* HfO4Si (space group Cmmm), under an applied pressure of 3 GPa: MACE-MPA-0 (machine-learned potential) volume 10.1 Å³ per atom [observed: HfO4Si (I41/amd) at ambient pressure: volume 10.73 Å³/atom (diffraction)]
* N3TaTi2 (space group Cm): DFT-r2SCAN volume 10.1 Å³ per atom
* B1 CTa: DFT-PBE volume 11.1 Å³ per atom [observed: volume 11.04 Å³/atom (diffraction)]
* Ge4PdPt3 (space group Pm), uniaxial strain ∥ [010]: +2%: PET-OMAD-S (machine-learned potential) volume 16.1 Å³ per atom
* N2NbTa (space group P-3m1), P-3m1 ordering, 12% unlike pairs: DFT-PBEsol volume 10.4 Å³ per atom
* tetragonal Be12Ti: DFT-PBEsol volume 8.5 Å³ per atom
* AlAs2Ga2P (space group P3m1), uniaxial strain ∥ [0001]: +1.2%: GFN1-xTB (tight binding) volume 22.9 Å³ per atom
* quartz (O2Si) (space group P3_121): non-SCC DFTB (tight binding) volume 12.3 Å³ per atom [observed: volume 12.56 Å³/atom (diffraction)]